Computed values

Calculations on MnPS₃ (space group C2/m) (+1.5% [010] uniaxial strain) with PBE0 yield a magnetic moment of 0.00 μB/atom.

With PET-MAD-S 1.6 (machine-learned potential), we obtain for ordered Ta₀.₂₅Nb₀.₇₅N (space group P6̄m2) (+0.8% [112̄0] uniaxial strain) an energy relative to the unstrained cell of 0.772 meV/atom and a uniaxial stress, positive in tension of 3.080 GPa.

Calculations on LaIr5 (space group P6/mmm) with PW91 yield a volume of 18.1 Å³/atom. When it is measured, the volume is 17.68 Å³/atom (diffraction).

With revPBE, we obtain for ZnSe (space group P4₂/mnm) a computed smallest direct gap of 1.617 eV. In experiments on ZnSe (cubic, F-43m), the band gap is 2.6 eV.

Calculations on Ta₂VC₃ (space group P3̄m1) with WC yield a density of states within about 0.2 eV of the Fermi level of 0.405 states/eV per atom.

With PET-OMAD-S+D3(BJ) (machine-learned potential), we obtain for ordered Mg₀.₂₅Cd₀.₅Zn₀.₂₅Te (space group I4̄) a formation energy of -0.40 eV/atom.

With SevenNet-l3i5 (machine-learned potential), we obtain for a sheet of NbS2 a formation energy of -1.02 eV/atom.

With PBE, we obtain for Rh₄NiGa₂Sb (space group Pbam) a largest spin moment on one atom of 0.000 μB.

With r²SCAN, we obtain for PbPd₂O₃ (space group Cmmm) (pressure: 8 GPa) a lattice constant a of 4.066 Å, a lattice constant b of 12.22 Å, a lattice constant c of 3.254 Å, a density of 9.615 g/cm³, a mean distance to the nearest neighbour of 2.115 Å and a shortest distance from Pb to its first shell of neighbours of 2.604 Å.

With EAM (force field), we obtain for Fe₄Co₃ (space group R3̄m) (pressure: 2.5 GPa) a volume of 11.2 Å³/atom.

Calculations on zinc-blende BeO (ε_biax = -0.8% in the (111) plane) with PBE0@PBE yield a computed smallest direct gap of 10.06 eV. Experimentally, unstrained BeO (P63mc) has a band gap of 10.59 eV (ground-state structure, not zinc-blende; at Γ).

Calculations on CoNiSn (space group P3m1) with PET-OMat-S (machine-learned potential) yield a volume of 13.8 Å³/atom. As measured, CoNiSn (P63/mmc) has a volume of 12.76 Å³/atom (diffraction).

With r²SCAN0, we obtain for Li₂TaVO₆ (space group C2/m) a computed smallest direct gap of 4.082 eV.

With PBE, we obtain for ordered Sc₀.₄In₀.₂Al₀.₄N (space group R3̄m) (+1% [0001] uniaxial strain) an energy relative to the unstrained cell of 1.375 meV/atom and a uniaxial stress, positive in tension of 4.111 GPa.

Calculations on Cr2AlNbTe6 (space group R3) with PBE (remark: doubtful: it includes the strain energy of another functional's geometry) yield a formation energy of -0.24 eV/atom.

With RPBE, we obtain for MgHfOs₂C₄ (space group P4mm) (remark: doubtful: it includes the strain energy of another functional's geometry) a formation energy of 0.34 eV/atom.

Calculations on NbMoSe₄ (space group P6̄m2) with rev-vdW-DF2 yield a lattice constant a of 3.377 Å, a lattice constant c of 12.93 Å, a density of 6.566 g/cm³, a mean distance to the nearest neighbour of 2.572 Å, a shortest distance from Nb to its first shell of neighbours of 2.592 Å and a longest distance from Nb to its first shell of neighbours of 2.592 Å.

Calculations on BaCaZr2O6 (space group Cmmm) with SevenNet-0 (machine-learned potential) yield a formation energy of -3.20 eV/atom.

With BLYP, we obtain for Fe₃Sn (space group P6₃/mmc) (collinear AFM, moments changing sign from one (0001) plane to the next) a volume of 14.8 Å³/atom. Experimentally, Fe3Sn (P63/mmc) has a volume of 13.98 Å³/atom (diffraction).

Calculations on β-tridymite SiO2 (space group P63/mmc) (-3% biaxial strain in the (11-20) plane) with PBE+D4 yield an electron effective mass of 0.59 m_e. As measured, SiO2 (amorphous) has an electron mass of 0.5 m_e (film, tunnelling effective mass, thermally grown thin oxide, Fowler-Nordheim tunnelling).

With PBEsol, we obtain for CuFe₅Se₆ (space group P3̄m1) (-2% [112̄0] uniaxial strain) a volume of 14.8 Å³/atom.

Calculations on NbTi₃O₈ (space group P2/m) (under biaxial strain of +2% in the (010) plane, other dimensions fixed) with vdW-DF-cx (remark: doubtful) yield a density of states within about 0.4 eV of the Fermi level of 0.317 states/eV per atom.

With rev-vdW-DF2, we obtain for SnGeSe2 (space group Cmc21) a volume of 25.8 Å³/atom.

Calculations on PbZnSe₂ (space group P6₃mc) with r²SCAN+rVV10 yield a formation energy of -0.63 eV/atom.